| crystal | symmetry | case | functional | remark | result | experimental value |
|---|---|---|---|---|---|---|
| tetragonal intermetallic VTiRh6 | P4/mmm, tetragonal | - | r²SCAN | - | ρph(300 K) in the ab plane 10.25 μΩ-cm; phonon contribution to the c-axis resistivity at 300 K 10.55 μΩ-cm; EPC constant λ 0.306; average distance an electron travels between collisions at 300 K 9.494 nm | - |
| monoclinic barium copper silver oxide Ba2Cu3AgO4 | C2/m, monoclinic | uniaxially strained by -1% along [010] | DD-RSH-CAM+SOC | - | theoretical minimum direct band gap 3.706 eV | - |
| orthorhombic intermetallic YPb | Cmcm, orthorhombic | - | r²SCAN | - | atomic volume 29 Å³/atom | - |
| monoclinic Pb5SeTe4 | C2/m, monoclinic | - | PET-OMat-S (machine-learned potential) | - | ΔHf -0.4 eV atom⁻¹ | - |
| monoclinic yttrium gallium aluminum nitride YGa2AlN4 | Pm, monoclinic | - | PBEsol | - | polycrystalline transverse sound velocity 3.502 km s⁻¹; elastic Debye temperature θD 502.4 K | - |
| orthorhombic barium strontium tin selenide BaSrSn2Se6 | Amm2, orthorhombic | - | PBEsol | - | ΔHf -1.0 eV atom⁻¹ | - |
| tetragonal intermetallic PtCuGa4 | P4/mmm, tetragonal | - | PBEsol | - | ΔHf -0.3 eV atom⁻¹ | - |
| orthorhombic Tl2PdCl3Br | Amm2, orthorhombic | uniaxially strained by +1.6% along [001] | TASK | - | theoretical band gap 1.5 eV | - |
| monoclinic magnesium lead tin selenide MgPb2SnSe4 | P2/m, monoclinic | - | BLYP | - | atomic volume 29 Å³/atom | - |
| hexagonal strontium copper antimonide SrCuSb | P-6m2, hexagonal | - | SCAN | - | ΔHf -0.8 eV atom⁻¹ | - |
| tetragonal intermetallic AlSc4Zr | P4/mmm, tetragonal | - | optB88-vdW | - | atomic volume 22 Å³/atom | - |
| rhombohedral potassium scandium sulfide KScS2 | R-3m, rhombohedral | - | PET-OMAD-S (machine-learned potential) | - | ΔHf -1.8 eV atom⁻¹ | - |
| Zn2SeTe | I-42d | - | LDA | - | lowest q = 0 optical phonon frequency ν_opt (minus sign if imaginary) 62.52 cm-1 | - |
| tetragonal gallium niobium oxide GaNbO4 | I41md, tetragonal | - | r2SCAN+rVV10 | - | hole conductivity effective mass (directional harmonic mean) 1.843 m0 | - |
| rhombohedral zinc selenide ZnSe | R3m, rhombohedral | biaxial ε∥ = +2%, (0001) plane | mBJ | - | theoretical minimum direct band gap 2.563 eV | ZnSe (F-43m): band gap = 2.7 eV (p-type) |
| trigonal MgSc2GeO6 | P-3m1, trigonal | biaxial ε∥ = -0.8%, (0001) plane | r²SCAN | - | E_strain 1.003 meV/atom; mean in-plane stress σ∥ (positive = tensile) -1.719 GPa | - |
| monoclinic cobalt silicide Co5Si | P2/m, monoclinic | - | r2SCAN+rVV10 | - | magnetic moment 1.4 μB/atom | - |
| orthorhombic SnGeSi6 | Pmm2, orthorhombic | - | r²SCAN | without LO-TO splitting | highest-frequency Γ mode without LO–TO splitting 483 cm-1 | - |
| orthorhombic ruthenium boride RuB2 | Pmmn, orthorhombic | biaxial ε∥ = +0.5%, (010) plane | PBEsol | - | electrical resistivity at 300 K 30 μΩ-cm | unstrained RuB2 (orthorhombic layered, puckered boron honeycomb, Pmmn): resistivity = 22.5 μΩ cm (315 K, electrical transport) |
| cubic calcium tin sulfide Ca6SnS8 | Fm-3m, cubic | - | PET-OMat-S (machine-learned potential) | - | aggregate compressional wave velocity VP 5.804 km s⁻¹; polycrystalline transverse sound velocity 3.430 km s⁻¹; elastic Debye temperature θD 388.7 K | - |
| RuCu2Al3 | P4/mmm | - | HSE06 | - | atomic volume 13 Å³/atom | - |
| hexagonal potassium aluminum silicide KAlSi | P63/mmc, hexagonal | - | vdW-DF | - | atomic volume 30 Å³/atom | - |
| tetragonal CaC4Se4 | I41/amd, tetragonal | - | RS-DDH | - | theoretical minimum direct band gap 1.897 eV | - |
| tetragonal intermetallic ZrZnAg2 | I-4m2, tetragonal | - | r²SCAN | - | ρ 8.847 g/cc; mean nearest-neighbour (NN) spacing 2.831 Å; a 4.624 Å; lattice parameter c 6.537 Å; average of the 12 shortest interatomic distances from the Zn site 2.977 Å | - |
| rhombohedral intermetallic TiTaNb2Mo4 | R-3m, rhombohedral | - | PBEsol | - | ΔHf -0.1 eV atom⁻¹ | - |
| beta-HgS | - | - | r²SCAN | - | atomic volume 26 Å³/atom | volume = 25.05 Å³/atom (diffraction) |
| tetragonal scandium silver silicide ScAg5Si | P4/mmm, tetragonal | at the lattice parameters of ScPt5Si | SOGGA | - | theoretical band gap 0.0 eV | - |
| orthorhombic intermetallic V2Mo | Fmmm, orthorhombic | - | PBEsol | - | lowest q = 0 optical phonon frequency ν_opt (minus sign if imaginary) 165.6 cm-1; EPC constant λ 0.529; average distance an electron travels between collisions at 300 K 5.567 nm | - |
| 4H-SnS2 | - | - | optB86b-vdW | - | theoretical minimum direct band gap 1.269 eV | SnS2 (P-3m1): smallest direct gap = 2.88 eV (optical measurement) |
| Cu2Au2SnPbO4 | C2 | - | PBEsol | - | bulk modulus B0 68 GPa | - |
| rhombohedral yttrium scandium aluminum nitride YScAl2N4 | R3m, rhombohedral | biaxial ε∥ = -2.4%, (10-10) plane | PBEsol | - | atomic volume 10 Å³/atom | - |
| orthorhombic Sc3GeSe2 | Immm, orthorhombic | uniaxially strained by +1.5% along [100] | LDA | - | DOS near EF (about ±0.2 eV) 0.360 states/eV per atom; E_strain 1.705 meV/atom; longitudinal stress in uniaxial tension (+) or compression (−) 1.849 GPa | - |